Calculated properties

In experiments on BiSbTe3 (alloy, R-3m), the highest zone-centre phonon is 155.5 cm⁻¹ (Raman). With MACE-MPA-0 (machine-learned potential), we obtain for BiSbTe3 (Cc) (remark: without LO-TO splitting) a top zone-centre optical mode of 144 1/cm.
With r²SCAN-L, we obtain for Mn2SnGe (I4mm) (+3% biaxial strain in the (001) plane) a density of states within about 0.2 eV of the Fermi energy of 0.907 states/eV per atom, an average Fermi velocity of 1.258 10⁵ m/s, an energy difference ΔE with respect to the unstrained lattice of 17.48 meV per atom and a mean biaxial stress (tension positive) of 6.361 GPa.